Computed values

According to LDA, Ta3WC3 in R3m (compare: mixture) has a calculated LDA band gap of 0.00 eV. At the LDA level, LiLu5Ti2O12 in P2_1/c (compare: mixture) shows a calculated LDA band gap of 3.29 eV. At the LDA level, Sc2RhIr4AlB2 in P4/mbm (compare: elements) shows a calculated LDA band gap of 0.00 eV. According to LDA, Th7Fe3 in P6_3mc (compare: elements) has a calculated LDA band gap of 0.00 eV. Experimentally, it has a band gap of 0 eV (a metal, no gap).